Calculated properties

Crystal  Symmetry  System  Theory  Atomic volume [Å³/atom]  lab value
BaSr2BN3  P4/mmm  -  r²SCAN  19  -
Li2Mn2OS2  I4/mmm  -  r2SCAN+rVV10  15  -
ordered Ga₀.₅Al₁.₅Te₃  No. 1  -  r2SCAN+rVV10  32  -
Pt₂La₂O₅  No. 84  -  r²SCAN  14  -
FeMgK₂F₆  No. 123  -  r²SCAN  13  -
Cs2CeF6  Fm-3m  -  r²SCAN  23  -
Lu6O7S2  Pm  -  GGA-PBE  15  -
Bi₂Ca₂Ba  No. 164  -  r²SCAN  41  -
SnHgCs₂  No. 63  no spin  r²SCAN  47  -
kyawthuite (BiSbO₄)  -  -  r2SCANh  13  volume = 12.86 Å³/atom (293 K, diffraction)
Er3Nb2B10  P6/mmm  no spin  GGA-PBE  11  -
Ag₂TeCl₆  No. 162  -  r2SCAN+rVV10  25  -